Calculated properties

Formula; Symmetry; Case; Theory; Result; measured
ZnV2O4; I41/amd; -; GGA-PBE; "DOS near EF (about ±0.4 eV) 0.580 states/eV per atom; largest atomic spin magnetic moment 1.452 Bohr magnetons"; ordered moment 0.65 μB (for V, 1.8 K, neutron powder diffraction)
Co4Hf4Si7; I4/mmm; uniaxial [001] strain of -1%; LAK; DOS near EF (about ±0.4 eV) 0.363 states/eV per atom; -
YTaFe4; P-6m2; magnetic ordering: ferromagnetic; revPBE; total magnetic moment per atom 1.05 μ_B/atom; -
h-BN; P63/mmc; uniaxial [11-20] strain of -0.8%; LDA; conduction-band effective mass 0.45 m₀; -